| Formula | Space group | Functional | Bulk modulus [GPa] | experiment |
|---|---|---|---|---|
| Ni3P | P-3c1 | r2SCAN | 224 | Ni3P (I-4): bulk modulus 195 GPa (295 K, synchrotron XRD in a diamond anvil cell with neon) |
| Tm5Pb3Ge | P63/mcm | PBEsol | 69 | - |
| Ba5SnBr4 | I4/m | r2SCAN | 24 | - |
| Mg7Si2B10 | Pmn21 | r2SCAN | 119 | - |
| Zr3TiO8 | P21 | r²SCAN+rVV10 | 131 | - |
| ScZrNi4B4C2 | P4mm | r2SCAN | 217 | - |
| InAs | Pbam | r²SCAN+rVV10 | 54 | InAs (F-43m): bulk modulus 57.94 GPa |
| LiSiC2 | I-4m2 | r2SCAN | 82 | - |
| SrW6Br6Cl8 | R-3 | r2SCAN | 8 | - |
| MgTi3N4 | Pm-3m | PBEsol | 270 | - |
| TcIrSi3 | Pbcn | PBEsol | 226 | - |
| PaHf | P4/mmm | r2SCAN | 94 | - |
| AgCuHgZnBr6 | C2 | r²SCAN+rVV10 | 19 | - |
| ordered Cd0.5Zn0.5Se | I-42d | r²SCAN+rVV10 | 61 | - |
| AcGaN2 | P3121 | r2SCAN | 136 | - |
| FeAl2V3O12 | C2/m | r²SCAN+U | 164 | - |